Q: What does DFT (r2SCAN) give for Ga5AlP2Sb4 [P3m1]?
A: The lowest Γ-point phonon frequency excluding acoustic modes (imaginary reported as negative) is 33.44 cm⁻¹.

Task: estimate the DFT (PBEsol) result for Li5Ag [P-62m].
Answer: lowest Γ-point phonon frequency excluding acoustic modes (imaginary reported as negative) 115.6 cm⁻¹

Task: estimate the N12 result for HfTiVSi6 [Cm].
Answer: near-Fermi-level density of states (DOS, window half-width ≈ 0.2 eV) 0.536 states/eV per atom

Task: estimate the hybrid DFT (HSE06) result for AuGaSe2 [P42/m].
Answer: unit cell dimension a 6.528 angstrom, unit cell dimension c 6.396 angstrom, density 5.174 g/cm^3, ⟨dNN⟩ 2.430 angstrom, distance from selenium to the closest atom in its first coordination shell 2.425 angstrom and longest Se–neighbour distance in the first coordination sphere 2.447 angstrom

Task: estimate the B3PW91 result for magnesium cyanamide (MgCN2) [R-3m].
Answer: calculated bandgap energy 1.99 eV

Task: estimate the HSEsol+SOC result for molybdenum(III) oxide (Mo2O3) [R-3c].
Answer: near-Fermi-level density of states (DOS, window half-width ≈ 0.4 eV) 0.108 states/eV per atom

Task: estimate the DFT (PBEsol) result for NbAuLi [Cmme] (at 3 GPa).
Answer: lowest Γ-point phonon frequency excluding acoustic modes (imaginary reported as negative) 45.98 cm⁻¹

Q: What does hybrid DFT (HSE06) give for ordered VS0.5Se0.5Te [R3m]?
A: The net spin moment is 0.37 μB/atom.

Task: estimate the DFT (PBEsol) result for MoRuHg [I4mm].
Answer: calculated bandgap energy 0.00 eV

Experimentally, Li2CdSnS4 (Pmn21) has a volume of 22.48 Å³/atom (296 K, diffraction).
Q: What does PET-OMAD-S (machine-learned potential) give for Li2CdSnS4 [I-42m]?
A: The cell volume per atom is 22.2 Å³/atom.

Q: What does hybrid DFT (HSE06) give for Sr2InSi [C2]?
A: The cell volume per atom is 32.1 Å³/atom.

Q: What does hybrid DFT (HSE06) give for ordered MgSe0.5Te0.5 [R-3m] (+1% uniaxial strain along [1-100])?
A: The cell volume per atom is 23.2 Å³/atom.

Q: What does HISS give for CaZnW2O8 [I-4]?
A: The electron effective mass is 0.97 m₀.

Q: What does DFT (LDA) give for ZrCuAl [P63/mmc]?
A: The near-Fermi-level density of states (DOS, window half-width ≈ 0.2 eV) is 0.844 states/eV per atom.

Task: estimate the DFT (r2SCAN) result for In3Al3Sb2As4 [P3m1] (at 4 GPa) (remark: without LO-TO splitting).
Answer: maximum zone-center phonon frequency (no LO-TO splitting) 393 cm⁻¹

Q: What does DFT (PBEsol) give for Y2Pt2Au [Immm]?
A: The cell volume per atom is 20.7 Å³/atom.

Task: estimate the hybrid DFT (HSE06) result for Cs3Rb5Te4 [Pm].
Answer: calculated min. direct gap 2.438 eV

Task: estimate the MS2 result for TiIr [Cmmm] (remark: doubtful: it includes the strain energy of another functional's geometry).
Answer: enthalpy of formation -0.89 eV per atom

Q: What does hybrid DFT (HSE06) give for La3Ga2 [I4/mmm] (on the lattice of La3Cd2)?
A: The calculated bandgap energy is 0.00 eV.

Task: estimate the DFT (PBEsol) result for KCuCl2 [R-3m].
Answer: cell volume per atom 35.3 Å³/atom

Q: What does WC give for Nb2Pd [I4/mcm]?
A: The lowest Γ-point phonon frequency excluding acoustic modes (imaginary reported as negative) is 80.76 cm⁻¹.

Task: estimate the DFT (LDA) result for InYSn2 [P4/mmm] (remark: without LO-TO splitting).
Answer: maximum zone-center phonon frequency (no LO-TO splitting) 165 cm⁻¹

Task: estimate the HSE06+D3(BJ) result for Zr2TiSSe5 [Cm] (at 1 GPa).
Answer: calculated bandgap energy 0.30 eV

Experiment gives BaSe (Fm-3m) a band gap of 3.7 eV.
Q: What does GW (G0W0@HSE06) give for barium selenide (BaSe) [P63/mmc]?
A: The calculated bandgap energy is 3.20 eV.

Q: What does DFT (r2SCAN) give for TiTaB2 [Amm2]?
A: The near-Fermi-level density of states (DOS, window half-width ≈ 0.2 eV) is 0.360 states/eV per atom, the ⟨vF⟩ is 4.957 10⁵ m/s, the direction-averaged ωp is 4.988 eV and the orientation-averaged ρλ product is 11.05 10⁻¹⁶ Ω m².

Q: What does DFT (PBEsol) give for Ca2PdO4 [Cmmm] (remark: doubtful)?
A: The hole effective mass mh* harmonically averaged over directions is 1.837 m₀.

Experimentally, BaAl2O4 (P63) has a refractive index of 1.683 (at 589 nm).
Task: estimate the DFT (r2SCAN) result for barium aluminate (BaAl2O4) [C2].
Answer: average high-frequency dielectric constant 2.857 and mean long-wavelength refractive index 1.690

Task: estimate the DFT (r2SCAN) result for Heusler ScCu2In [Fm-3m] (remark: without LO-TO splitting).
Answer: maximum zone-center phonon frequency (no LO-TO splitting) 236 cm⁻¹

Task: estimate the PET-MAD-S 1.6 (machine-learned potential) result for BaAu2Si2 [I4/mmm] (remark: without LO-TO splitting).
Answer: maximum zone-center phonon frequency (no LO-TO splitting) 318 cm⁻¹

Q: What does DFT (r2SCAN) give for ScGaIn2S6 [Pm]?
A: The bulk modulus is 36 GPa.

Q: What does sX-LDA give for SnZnSe2 [P63mc]?
A: The calculated min. direct gap is 0.906 eV and the hole effective mass mh* harmonically averaged over directions is 0.352 m₀.

Task: estimate the PET-OMat-S (machine-learned potential) result for NaScS2 [R3m].
Answer: lowest Γ-point phonon frequency excluding acoustic modes (imaginary reported as negative) 115.8 cm⁻¹